formula & space group & system & observed & functional & remark & result \\
\hline
ScAl3O6 & Cm & +3.6% biaxial strain in the (100) plane & - & r²SCAN & - & length of lattice vector a 11.80 Å; b lattice parameter 3.126 Å; c-axis lattice parameter 5.963 Å; ρ$_{calc}$ 3.464 g/cm3; ⟨d$_{NN}$⟩ 1.829 Å; shortest Al nearest-neighbour distance 1.777 Å \\
tetragonal MnFe$_{6}$Pt & P4/mmm & +1% strain applied along the [110] axis & - & PBE & - & calculated band-gap energy 0.00 eV \\
monoclinic Fe$_{2}$CoCu & P2/m & - & - & EAM (force field) & without LO-TO splitting & ω$_{max}$(Γ) 291 cm^-1 \\
tetragonal ZrSiS & P4/nmm & - & volume 16.86 Å³/atom (diffraction) & r²SCAN & - & mean atomic volume 17.1 Å³/atom \\
rhombohedral MgSiN$_{2}$ & R3m & biaxially strained by -3% in the (0001) plane & - & PBE & - & min. optical phonon freq. at Γ (imag. as negative) 190.6 cm^-1 \\
VMnAs & P4/nmm & +2.25% biaxial strain in the (100) plane & unstrained VMnAs (P4/nmm): volume 14.97 Å³/atom (diffraction) & PBEsol & doubtful: the cells may differ in a second way, such as a distortion that only some of them made, so their differences needn't come from the stated change & mean atomic volume 13.5 Å³/atom \\
orthorhombic Ta$_{2}$NbSi$_{6}$ & C222 & pressure: 2.5 GPa & - & PBE & - & total density of states (TDOS) at E$_{F}$ 0.354 states/eV per atom \\
Ti2CrAg2 & I4/mmm & at 7.5 GPa & - & PBEsol & - & mean atomic volume 15.5 Å³/atom \\
hexagonal WHfS$_{2}$Te$_{2}$ & P$\bar{6}$m2 & biaxially strained by +0.5% in the (0001) plane & - & rev-vdW-DF2 & - & electronic DOS in a window of about ±0.2 eV centered on the Fermi energy 0.471 states/eV per atom \\
monoclinic GeSi$_{2}$O$_{6}$ & C2 & +1.5% [010]/[100] shear strain & - & PBEsol & - & ⟨d$_{NN}$⟩ 1.638 Å; shortest O nearest-neighbour distance 1.621 Å; longest O–X distance (X = first-shell neighbor) 1.745 Å \\
rhombohedral ordered Sc$_{0.5}$Ga$_{0.5}$N & R$\bar{3}$m & - & - & SevenNet-0 (machine-learned potential) & - & bulk modulus K 206 GPa \\
β-NaS & - & biaxially strained by +1% in the (0001) plane & - & PBE & - & strain energy 0.971 meV/atom; half-trace of the in-plane stress tensor (compression negative) 0.669 GPa \\
ZrV5CN5 & P3m1 & on the lattice of ZrNb5CN5 & - & PBEsol & - & calculated band-gap energy 0.00 eV \\
rhombohedral MoHfCN & R3m & - & - & PBE & - & electronic DOS in a window of about ±0.2 eV centered on the Fermi energy 0.372 states/eV per atom; ⟨v$_{F}$⟩ 5.307 10⁵ m/s \\
TlInS$_{2}$-III & P6$_{3}$/mmc & biaxially strained by +1% in the (11$\bar{2}$0) plane & unstrained TlInS2 (monoclinic layered, C2/c): band gap 2.23 eV (300 K, optical measurements) & B3LYP & - & calculated band-gap energy 1.23 eV \\
trigonal GeTaCSn & P3m1 & - & - & PBEsol & - & heat of formation 0.66 eV per atom \\
rhombohedral Ru$_{4}$Co$_{3}$ & R$\bar{3}$m & - & - & PBE & - & electronic DOS in a window of about ±0.2 eV centered on the Fermi energy 1.391 states/eV per atom; spin polarization P close to the Fermi level -4.53 %; largest atomic spin magnetic moment 0.949 μ_B \\
trigonal ordered Ga$_{0.5}$Al$_{0.5}$N & P3m1 & under biaxial strain of +1% in the (0001) plane, other dimensions fixed & - & PBE & - & calculated band-gap energy 2.60 eV \\
rhombohedral HfWTi$_{3}$C$_{5}$ & R3m & - & - & PBE & - & length of lattice vector a 3.114 Å; c-axis lattice parameter 38.20 Å; ρ$_{calc}$ 8.789 g/cm3; ⟨d$_{NN}$⟩ 2.190 Å; shortest C nearest-neighbour distance 2.178 Å; longest C–X distance (X = first-shell neighbor) 2.291 Å \\
Mn2SeTe & P-6m2 & - & - & PBE & - & largest atomic spin magnetic moment 4.007 μ_B \\
monoclinic ordered In$_{0.5}$Ga$_{0.5}$S & Pm & - & - & GW (G₀W₀@PBE) & - & calculated band-gap energy 1.90 eV \\
tetragonal LaAlO$_{3}$ & I4/mcm & - & - & PBEsol & - & relative total energy (Imma phase taken as zero) 0.24 meV/atom \\
Ag2Cu3InSn2 & Pm & +2% uniaxial strain along [010] & - & PBE & - & longest Sn–X distance (X = first-shell neighbor) 3.106 Å; average lateral strain -0.710 % \\
tetragonal W$_{4}$AlN$_{5}$ & I4/m & pressure: 3 GPa & - & PBE & - & calculated band-gap energy 0.00 eV \\